Q: What does PBE give for a 2D sheet of TaS2 (tantalum(IV) sulfide) (constrained to the TaSe2 lattice)?
A: The density of states N(E) averaged over approximately EF ± 0.2 eV is 0.627 states/eV per atom.

Q: What does LDA give for MoP (P-6m2) (-2.25% biaxial strain in the (0001) plane, other dimensions held)?
A: The density of states N(E) averaged over approximately EF ± 0.2 eV is 0.336 states/eV per atom, the mean Fermi speed is 7.001 10⁵ m/s, the E_strain is 24.37 meV per atom and the mean in-plane stress (negative in compression) is -12.93 GPa.

Q: What does LDA give for BeAl (P-6m2) (8 GPa)?
A: The density of states N(E) averaged over approximately EF ± 0.2 eV is 0.388 states/eV per atom and the mean Fermi speed is 11.29 10⁵ m/s.

Task: estimate the PBEsol result for MoSiC2 (P3m1) (+2% (10-10) biaxial strain) (remark: doubtful: the average over energy may be far from the value at the Fermi level itself, and can even change the other way).
Answer: density of states N(E) averaged over approximately EF ± 0.2 eV 0.303 states/eV per atom

Q: What does revTPSS give for alpha-cobalt (P63/mmc)?
A: The density of states N(E) averaged over approximately EF ± 0.2 eV is 0.824 states/eV per atom, the mean Fermi speed is 3.835 10⁵ m/s, the spin polarisation near the Fermi level is -65.14 % and the largest single-site spin moment (m_max) is 1.599 μB.
In experiments on it, the ordered moment is 1.71 μB (powder, for Co).

Task: estimate the MS2 result for Rb2Zn3GeAs4 (C222) (remark: doubtful).
Answer: density of states N(E) averaged over approximately EF ± 0.2 eV 0.097 states/eV per atom

Task: estimate the LDA result for fcc rhodium metal.
Answer: density of states N(E) averaged over approximately EF ± 0.2 eV 1.256 states/eV per atom and mean Fermi speed 6.268 10⁵ m/s

Task: estimate the RPBE result for CuBiF4 (Cmmm) (remark: doubtful: it relaxed to a cell whose proportions differ from the given one's by over 8%).
Answer: density of states N(E) averaged over approximately EF ± 0.2 eV 0.458 states/eV per atom and largest single-site spin moment (m_max) 0.056 μB

Task: estimate the r2SCAN result for IrPt2NiGe2 (P-4m2).
Answer: density of states N(E) averaged over approximately EF ± 0.2 eV 0.360 states/eV per atom

Q: What does PBEsol give for MnFe3 (Pmm2) (-0.8% (010) biaxial strain)?
A: The density of states N(E) averaged over approximately EF ± 0.2 eV is 1.098 states/eV per atom, the mean Fermi speed is 3.121 10⁵ m/s, the E_strain is 2.840 meV per atom and the mean in-plane stress (negative in compression) is -6.003 GPa.

Task: estimate the PBEsol result for Hf2V3N5 (R-3m).
Answer: density of states N(E) averaged over approximately EF ± 0.2 eV 0.667 states/eV per atom

Task: estimate the PBEsol+SOC result for InGe (Pm-3m).
Answer: density of states N(E) averaged over approximately EF ± 0.2 eV 0.485 states/eV per atom and mean Fermi speed 12.23 10⁵ m/s

Q: What does PBE give for Au4SnIn (R3) (8 GPa)?
A: The density of states N(E) averaged over approximately EF ± 0.2 eV is 0.295 states/eV per atom.

Q: What does WC give for WC-type niobium mononitride (P-6m2) (sheared by +3.6% between the [1-100] and [11-20] axes)?
A: The density of states N(E) averaged over approximately EF ± 0.2 eV is 0.112 states/eV per atom, the E_strain is 8.126 meV per atom and the shear stress τ is 6.835 GPa.

Task: estimate the WC result for NbW3CN3 (P3m1) (on the lattice of VW3CN3).
Answer: density of states N(E) averaged over approximately EF ± 0.2 eV 0.356 states/eV per atom

Task: estimate the r2SCAN result for CoRuNi2Ge4 (Pm).
Answer: density of states N(E) averaged over approximately EF ± 0.2 eV 0.371 states/eV per atom

Q: What does LDA give for ZrAl2 (Fddd)?
A: The density of states N(E) averaged over approximately EF ± 0.2 eV is 0.847 states/eV per atom.

Q: What does GFN1-xTB (tight binding) give for NbWSe4 (P-6m2) (+1.2% (0001) biaxial strain)?
A: The density of states N(E) averaged over approximately EF ± 0.2 eV is 0.792 states/eV per atom, the E_strain is 2.608 meV per atom and the mean in-plane stress (negative in compression) is 1.800 GPa.

Task: estimate the PBE result for YTiO3 (Pm-3m).
Answer: density of states N(E) averaged over approximately EF ± 0.2 eV 0.394 states/eV per atom

Q: What does LDA give for rhombohedral Sb (R-3m) (-2.25% biaxial strain in the (10-10) plane) (remark: doubtful: the k-mesh, or the interpolation on it, may be too coarse)?
A: The density of states N(E) averaged over approximately EF ± 0.2 eV is 0.102 states/eV per atom.

Task: estimate the LDA result for CoNiB2 (Amm2) (+3% (001) biaxial strain).
Answer: density of states N(E) averaged over approximately EF ± 0.2 eV 0.540 states/eV per atom and mean Fermi speed 3.132 10⁵ m/s

Task: estimate the GFN1-xTB (tight binding) result for a 2D sheet of NbWS2Se2 (in-plane strain: -1.5%, biaxial).
Answer: density of states N(E) averaged over approximately EF ± 0.2 eV 0.700 states/eV per atom, E_strain 3.812 meV per atom and average in-plane stress (tensile positive) -1.483 N/m

Q: What does revPBE give for ZrWN2 (P-6m2)?
A: The density of states N(E) averaged over approximately EF ± 0.2 eV is 0.392 states/eV per atom and the mean Fermi speed is 6.165 10⁵ m/s.

Q: What does revPBE give for LaNiHgSi (Cmmm)?
A: The density of states N(E) averaged over approximately EF ± 0.2 eV is 0.680 states/eV per atom.

Q: What does PBEsol give for WMoN2 (Pmm2) (+1% (001) biaxial strain)?
A: The density of states N(E) averaged over approximately EF ± 0.2 eV is 0.517 states/eV per atom, the mean Fermi speed is 5.505 10⁵ m/s, the E_strain is 4.858 meV per atom and the mean in-plane stress (negative in compression) is 7.909 GPa.

Q: What does PBEsol give for Au3Ag2In2Sn2 (Imm2) (-2.25% biaxial strain in the (100) plane)?
A: The density of states N(E) averaged over approximately EF ± 0.2 eV is 0.362 states/eV per atom.

Task: estimate the AM05 result for CdHgSbCl (P3m1).
Answer: density of states N(E) averaged over approximately EF ± 0.2 eV 0.225 states/eV per atom and mean Fermi speed 3.870 10⁵ m/s

Task: estimate the optB88-vdW result for MoSn2S6 (C2/m) (under uniaxial strain of +1% in the [100] direction).
Answer: density of states N(E) averaged over approximately EF ± 0.2 eV 0.464 states/eV per atom, spin polarisation near the Fermi level 36.33 % and largest single-site spin moment (m_max) 0.478 μB

Q: What does PBE give for VSi2 (vanadium disilicide) (P6422) (constrained to the NbSi2 lattice)?
A: The density of states N(E) averaged over approximately EF ± 0.2 eV is 0.612 states/eV per atom.

Task: estimate the LDA result for CoCu (P-6m2).
Answer: density of states N(E) averaged over approximately EF ± 0.2 eV 1.183 states/eV per atom, mean Fermi speed 2.758 10⁵ m/s, spin polarisation near the Fermi level -64.41 % and largest single-site spin moment (m_max) 1.396 μB

Q: What does r2SCAN give for Fe2PtNi (Pmmm)?
A: The density of states N(E) averaged over approximately EF ± 0.2 eV is 0.579 states/eV per atom, the mean Fermi speed is 4.706 10⁵ m/s, the spin polarisation near the Fermi level is -56.60 % and the largest single-site spin moment (m_max) is 3.185 μB.

Q: What does BLYP give for TiAl3 (titanium trialuminide) (Imm2)?
A: The density of states N(E) averaged over approximately EF ± 0.2 eV is 0.460 states/eV per atom and the mean Fermi speed is 4.878 10⁵ m/s.